formula	space group	case	method	remark	result	experimental value
tetragonal PbRuO₄	P-42₁m, #113	(100)-oriented surface, 9.5 Å thin film	LDA	-	density of states N(E) averaged over approximately EF ± 0.2 eV 0.438 states/eV per atom	-
rhombohedral Ag (silver)	R-3m, #166	(11-20)-oriented surface, 5.7 Å thin film	SCC-DFTB (tight binding)	-	density of states N(E) averaged over approximately EF ± 0.2 eV 0.338 states/eV per atom	-
monoclinic ordered Sn₀.₅Ge₀.₅Se₂	P2/m, #10	-	PBE+D3	doubtful	density of states N(E) averaged over approximately EF ± 0.2 eV 0.136 states/eV per atom	-
hexagonal Mg₅In	P-62m, #189	(10-10)-oriented surface, 4.8 Å thin film	r2SCAN	doubtful	density of states N(E) averaged over approximately EF ± 0.2 eV 0.635 states/eV per atom	-
orthorhombic Ca₂PdCd	Amm2, #38	(010)-oriented surface, 6.2 Å thin film	revPBE	-	density of states N(E) averaged over approximately EF ± 0.2 eV 0.490 states/eV per atom	-
Mo (molybdenum)	-	(111)-oriented film, thickness t ≈ 13 Å	PBEsol	-	density of states N(E) averaged over approximately EF ± 0.2 eV 0.837 states/eV per atom	-
Ni2Ga3	P-3m1	(0001) surface, 9.9 Å film	PBEsol	-	density of states N(E) averaged over approximately EF ± 0.2 eV 0.376 states/eV per atom	-
rhombohedral Ti₃NbN₄	R-3m, #166	(11-20)-oriented surface, 6.0 Å thin film	WC	-	density of states N(E) averaged over approximately EF ± 0.2 eV 0.520 states/eV per atom	-
cubic AgPdAl₂	Fm-3m, #225	(110)-oriented surface, 4.4 Å thin film	PBE	doubtful	density of states N(E) averaged over approximately EF ± 0.2 eV 0.286 states/eV per atom	-
tetragonal Ta₂Nb₃CN₄	I4/mmm, #139	(110)-oriented surface, 4.4 Å thin film	PBEsol	-	density of states N(E) averaged over approximately EF ± 0.2 eV 0.563 states/eV per atom	-
rock salt indium nitride	Fm-3m, #225	(110)-oriented surface, 21.4 Å thin film	r2SCAN	-	density of states N(E) averaged over approximately EF ± 0.2 eV 0.066 states/eV per atom	-
orthorhombic VCoAg	Imm2, #44	(100)-oriented surface, 7.4 Å thin film	PW91	doubtful	density of states N(E) averaged over approximately EF ± 0.2 eV 1.099 states/eV per atom	-
WC-type niobium nitride	-	(11-20)-oriented surface, 11.8 Å thin film	LDA	-	density of states N(E) averaged over approximately EF ± 0.2 eV 0.425 states/eV per atom	-
monoclinic TaWMoS₆	Cm, #8	-	LDA	-	density of states N(E) averaged over approximately EF ± 0.2 eV 0.305 states/eV per atom	-
tetragonal TaWMo	I4mm, #107	(100)-oriented surface, 4.8 Å thin film	PBEsol	-	density of states N(E) averaged over approximately EF ± 0.2 eV 1.198 states/eV per atom	-
2H-TaS2	P63/mmc	sheet, 2 layers	LDA	-	density of states N(E) averaged over approximately EF ± 0.2 eV 0.750 states/eV per atom	-
CoCuAl2	P4/mmm	(110) surface, 8.2 Å film	LDA	-	density of states N(E) averaged over approximately EF ± 0.2 eV 0.584 states/eV per atom; highest spin magnetic moment among all atomic sites 0.006 Bohr magnetons	-
CaCo2P2	I4/mmm	-	revPBE	-	density of states N(E) averaged over approximately EF ± 0.2 eV 0.530 states/eV per atom; spin polarization near the Fermi level 25.72 %; highest spin magnetic moment among all atomic sites 0.575 Bohr magnetons	ordered moment = 0.35 μB (single crystal, for Co, 4.2 K, zero-field 59Co NMR)
orthorhombic CuSn₃O₄	Pmm2, #25	2D sheet, 2-layer slab	LDA	-	density of states N(E) averaged over approximately EF ± 0.2 eV 0.225 states/eV per atom	-
TiN (titanium nitride)	-	(001)-oriented surface, 10.6 Å thin film	LDA (VWN)	-	density of states N(E) averaged over approximately EF ± 0.2 eV 0.434 states/eV per atom	-
orthorhombic ordered Ta₀.₅Nb₀.₅B	Amm2, #38	(010)-oriented surface, 8.2 Å thin film	LDA	-	density of states N(E) averaged over approximately EF ± 0.2 eV 0.593 states/eV per atom	-
trigonal TiW₂	P-3m1, #164	(11-20)-oriented surface, 4.4 Å thin film	PBE	-	density of states N(E) averaged over approximately EF ± 0.2 eV 1.395 states/eV per atom	-
monoclinic CoAuSb₄	P2/m, #10	(110)-oriented surface, 6.3 Å thin film	PBEsol	-	density of states N(E) averaged over approximately EF ± 0.2 eV 0.491 states/eV per atom	-
orthorhombic CoNiSi₂	Pmn2₁, #31	(100)-oriented surface, 6.3 Å thin film	LDA	-	density of states N(E) averaged over approximately EF ± 0.2 eV 0.511 states/eV per atom	-